Calculated properties

At the HSE06 level, the lutetium telluride LuTe in #187 shows a calculated E$_{g}$ of 0.00 eV. According to DD-r²SCANH, C$_{2}$H$_{8}$N$_{6}$NiS$_{2}$ in #14 (under an applied pressure of 2 GPa) has a calculated E$_{g}$ of 4.70 eV. According to HSEsol, RuCo$_{2}$IrRh$_{2}$Al$_{6}$ in #25 (ordered, space group Pmm2, 33% unlike pairs) has a calculated E$_{g}$ of 0.00 eV. At the HSE06 level, GeIn2Te4 in I-4 shows a calculated E$_{g}$ of 1.08 eV. At the HSE06 level, Pb2LaTaO6 in R-3 shows a calculated E$_{g}$ of 3.96 eV. At the SCAN level, SrMnF6 in P312 shows a calculated E$_{g}$ of 3.96 eV. According to rSCAN, the Ti-Mn-Al compound TiMn$_{2}$Al in #123 (remark: doubtful) has a calculated E$_{g}$ of 0.00 eV. According to GW (G0W0@r²SCAN), the tin zirconium lead oxide Sn$_{2}$ZrPbO$_{6}$ in #99 has a calculated E$_{g}$ of 2.72 eV. At the HSE06+D3 level, Hf$_{4}$SnS$_{3}$Se$_{7}$ in #156 (uniaxial strain ε = +0.8% along [1$\bar{1}$00]) shows a calculated E$_{g}$ of 0.97 eV. According to mTASK, ordered Sn$_{0.5}$Si$_{1.5}$GeC in #115 has a calculated E$_{g}$ of 0.00 eV. At the HSEsol level, an ultrathin sheet of GaB$_{3}$N$_{2}$P$_{2}$ (in-plane uniaxial ε = +1%, ⊥ shortest lattice translation) shows a calculated E$_{g}$ of 2.51 eV. According to HSE06, the zinc germanide Zn$_{2}$Ge$_{3}$ in #12 has a calculated E$_{g}$ of 0.00 eV. According to RS-DDH, calcite-type GaBO3 in R-3c (on the lattice of IrBO3) has a calculated E$_{g}$ of 6.18 eV. At the BLYP level, In2VF6 in C2/m (spins ferromagnetic) (remark: doubtful: so small a gap may close between the k-points) shows a calculated E$_{g}$ of 0.05 eV. According to WC, ordered AlP$_{0.125}$As$_{0.625}$Sb$_{0.25}$ in #160 has a calculated E$_{g}$ of 0.42 eV. According to HSE06, ZrNb$_{2}$Si$_{2}$C$_{5}$ in #156 has a calculated E$_{g}$ of 0.00 eV. According to PBEsol, BaCu2O2 in I41/amd has a calculated E$_{g}$ of 1.26 eV. At the mTASK level, TeSe2 in C2 shows a calculated E$_{g}$ of 1.16 eV. At the TASK level, the rubidium lithium gold hydride Rb$_{2}$LiAuH$_{6}$ in #139 (uniaxially strained by +1% along [100], zero transverse strain) shows a calculated E$_{g}$ of 3.75 eV. According to HSE06, theta-Al$_{2}$O$_{3}$ (+1.12% shear deformation between [100] and [010]) has a calculated E$_{g}$ of 6.59 eV. Measurements on unstrained Al2O3 (θ, C2/m) find a band gap of 7.4 eV. According to HSEsol, Xe in #69 has a calculated E$_{g}$ of 7.29 eV. In experiments on Xe (Fm-3m), the band gap is 9.28 eV (experimental value quoted from Haensel et al.). According to r2SCAN, the hafnium cobalt nickel silicide Hf$_{2}$CoNi$_{3}$Si$_{4}$ in #8 (+1.5% shear deformation between [001] and [010]) has a calculated E$_{g}$ of 0.00 eV. According to HSE06, In$_{5}$P$_{2}$BiSb$_{2}$ in #160 has a calculated E$_{g}$ of 0.00 eV. At the r2SCAN level, Cr3Si-type Nb$_{3}$Rh shows a calculated E$_{g}$ of 0.00 eV. Experimentally, it has a band gap of 0 eV (A15, a metal, no gap). At the r2SCAN level, In4P2BiSb in Pm shows a calculated E$_{g}$ of 0.00 eV. At the r2SCAN level, the In-Ta-Bi compound InTa$_{3}$Bi$_{5}$ in #191 (biaxially strained by -3% in the (10$\bar{1}$0) plane, cell otherwise fixed) shows a calculated E$_{g}$ of 0.00 eV. According to mBEEF, CsCl-type InTe (under an applied pressure of 3 GPa) has a calculated E$_{g}$ of 0.00 eV. Measurements on InTe (tetragonal TlSe-type, I4/mcm) at ambient pressure find a band gap of 0.4 eV (77 K, scanning tunnelling spectroscopy). At the HSE06 level, PbGe$_{3}$SSe$_{3}$ in #8 shows a calculated E$_{g}$ of 0.81 eV. At the r2SCAN level, the silver mercury gallium telluride AgHg$_{2}$GaTe$_{4}$ in #121 (biaxially strained by -2.25% in the (001) plane) (remark: doubtful: the gap is so narrow that the bands may be crossed or inverted) shows a calculated E$_{g}$ of 0.09 eV. According to r2SCAN, the La-Pb compound La$_{3}$Pb$_{7}$ in #65 has a calculated E$_{g}$ of 0.00 eV. According to vdW-DF2, the Co-Pd-Ni compound CoPd$_{5}$Ni$_{6}$ in #25 has a calculated E$_{g}$ of 0.00 eV. According to PBEsol+D3(BJ), Zn2SeTe in P-4m2 has a calculated E$_{g}$ of 1.02 eV. When ZnSe0.5Te0.5 (alloy, F-43m) is measured, the band gap is 2.12 eV.